Q: What does MACE-MPA-0 (machine-learned potential) give for BaIrO6Si (No. 149) (remark: without LO-TO splitting)?
A: The highest optical phonon frequency at Γ is 680 cm⁻¹.

Task: estimate the r2SCAN result for Ge3Pt2Zr (No. 6).
Answer: computed band gap E_g 0.00 eV

Q: What does HSE06 give for gallium antimonide-I ((111)-plane biaxial strain: -1.2%)?
A: The computed lowest direct band-gap energy E_dir is 0.863 eV.
In experiments on unstrained GaSb (F-43m), the band gap is 0.67 eV (direct).

Q: What does HISS give for Hf3In2Ti3 (No. 21)?
A: The incompressibility is 117 GPa.

Task: estimate the HSE06 result for CdHgS2 (R3m).
Answer: computed band gap E_g 1.01 eV

Task: estimate the LDA result for Se4Tl2Zn (No. 121) (remark: doubtful: it includes the strain energy of another functional's geometry).
Answer: formation enthalpy -0.27 eV atom⁻¹

Task: estimate the HSE06+BSE result for Ba2GaNbO6 (No. 225) ((111)-plane biaxial strain: +3%).
Answer: ground-state direct-exciton binding energy 0.732 eV and refractive index at 589 nm including excitonic effects 2.297

Q: What does WC give for CdCuLa2Si2 (No. 187)?
A: The V/N is 22.6 Å3/atom.

Q: What does WC give for Bi2CsKO5 (No. 1)?
A: The computed band gap E_g is 0.98 eV.

Task: estimate the LDA result for Pb3SeSn2Te4 (No. 160) (remark: doubtful: it includes the strain energy of another functional's geometry).
Answer: formation enthalpy -0.35 eV atom⁻¹

Task: estimate the vdW-DF result for B3PAsSb (Imm2).
Answer: m_h* (harmonic average over directions) 0.243 m0, Hill-averaged shear modulus G_H 108.3 GPa, VRH Young's modulus 245.8 GPa, ν (Hill average) 0.135 and Vickers hardness predicted by an empirical model 16.35 GPa

Q: What does PBEsol give for Sr2Li2HfSe5 (C2/m) (remark: without LO-TO splitting)?
A: The highest optical phonon frequency at Γ is 415 cm⁻¹.

Q: What does PBEsol give for CsCl-type RbI (Pm-3m)?
A: The Hill-averaged shear modulus G_H is 7.79 GPa, the VRH Young's modulus is 19.66 GPa, the E − E_rocksalt is 20.52 meV per atom, the ν (Hill average) is 0.261 and the longitudinal wave speed c_L in a polycrystal is 2.378 km s⁻¹.
In experiments on RbI (Fm-3m), the Young's modulus is 13 GPa (polycrystal, 298 K) and the longitudinal speed of sound is 2.25 km/s (at 298 K). In experiments on RbI (rock salt, Fm-3m), the shear modulus is 5.02 GPa (300 K, Hill average of measured single-crystal constants, ultrasonic pulse) and the Poisson's ratio is 0.303 (298 K, Hill average of measured single-crystal constants, ultrasonic pulse).

Q: What does r2SCAN give for Ru6Ge2Si (P-6)?
A: The mean density of states in a window of roughly ±0.2 eV centred on E_F is 0.702 states/eV per atom.

Q: What does PBEsol give for La4O9Y2 (No. 164)?
A: The m_h* (harmonic average over directions) is 2.049 m0, the Hill-averaged shear modulus G_H is 40.23 GPa, the VRH Young's modulus is 109.5 GPa, the C11 is 217.8 GPa and the C12 is 142.0 GPa.

Q: What does PBEsol give for NbTa2V3 (No. 166)?
A: The V/N is 15.5 Å3/atom.

Task: estimate the PBEsol result for CdO6Sn2Sr (No. 146).
Answer: CBM effective mass 0.24 m0

Q: What does optPBE-vdW give for calcium nitride chloride (No. 194)?
A: The computed lowest direct band-gap energy E_dir is 2.482 eV.

Task: estimate the r2SCAN result for AlMo4W3 (No. 47).
Answer: density ρ 12.80 g/cm^3, mean nearest-neighbour distance 2.699 Å, lattice parameter a 3.171 Å, cell length b 4.444 Å, cell length c 8.860 Å and mean first-shell distance ⟨R⟩ for the Mo site 2.877 Å

Q: What does AM05 give for cubic BAs (F-43m) (remark: without LO-TO splitting)?
A: The highest optical phonon frequency at Γ is 694 cm⁻¹.
Measurements on it find a highest zone-centre phonon of 698 cm⁻¹ (zinc blende, single crystal, 294 K, Raman spectroscopy).

Task: estimate the HSE06 result for CsNiO2Rb (No. 63).
Answer: density ρ 4.082 g/cm^3, mean nearest-neighbour distance 2.193 Å, lattice parameter a 6.143 Å, cell length b 13.40 Å, cell length c 6.109 Å and avg. distance from Cs to its 5 NNs 3.077 Å

Task: estimate the r2SCAN result for AlAs7Au3In3 (No. 160).
Answer: formation enthalpy -0.09 eV atom⁻¹

Task: estimate the LDA result for Ag2Cl3K (No. 71).
Answer: V/N 22.9 Å3/atom

Task: estimate the EV93 result for AuIn5S4Se4 (No. 111) (remark: doubtful).
Answer: m_h* (harmonic average over directions) 1.046 m0